1. SrCoRuO$_{5}$ (space group C2/c): HSE06 hybrid DFT computed bandgap 1.6 eV
2. Sc4ZnGa3 (space group Amm2): r2SCAN meta-GGA computed bandgap 0.0 eV
3. MgZn7O8 (space group P3m1): HSE06 hybrid DFT computed bandgap 2.8 eV
4. 1T-HfSe2 (space group P-3m1): HSE06 hybrid DFT computed bandgap 1.2 eV; vs experimental value: band gap = 1.13 eV (CdI2 type, indirect, optical absorption)
5. MgZn$_{3}$S$_{4}$ (space group I$\bar{4}$2m): HSE06 hybrid DFT computed bandgap 3.7 eV; vs experimental value: Zn0.75Mg0.25S (alloy, P63mc): band gap = 3.95 eV (film, 300 K, optical transmission)
6. InAsSe (space group P$\bar{1}$): HSE06 hybrid DFT computed bandgap 0.0 eV
7. Rb$_{2}$PdCl$_{3}$F (space group Amm2): HSE06 hybrid DFT computed bandgap 3.2 eV
8. Mo$_{2}$SeS$_{3}$ (space group P3m1): HSE06 hybrid DFT computed bandgap 1.3 eV; vs experimental value: Mo2SeS3 (alloy, P63/mmc): optical gap = 1.79 eV (1 layer, photoluminescence)
9. Sb$_{2}$TeSe$_{2}$ (space group R$\bar{3}$m): HSE06+D3 computed bandgap 0.4 eV
10. CsAsCl4 (space group Pbcm): HSE06 hybrid DFT computed bandgap 4.2 eV
11. Sc$_{6}$TeO$_{12}$ (space group R$\bar{3}$): HSE06 hybrid DFT computed bandgap 5.5 eV
12. cryolite-type sodium hexafluoroindate: HSE06 hybrid DFT computed bandgap 7.6 eV
13. orthorhombic perovskite cadmium hafnate: HSE06 hybrid DFT computed bandgap 4.1 eV
14. orthorhombic gadolinium orthochromite: HSE06 hybrid DFT computed bandgap 4.4 eV; vs experimental value: optical gap = 3.21 eV (from a Tauc plot for a direct gap, at an unstated temperature, by diffuse reflectance, on a powder)
15. Ba2CaWO6 (space group I4/m): HSE06 hybrid DFT computed bandgap 4.4 eV; vs experimental value: band gap = 3.6 eV (powder, diffuse reflectance)
16. hafnon (hafnium(IV) silicate): HSE06 hybrid DFT computed bandgap 7.2 eV; vs experimental value: HfSiO4 (amorphous): band gap = 6.0 eV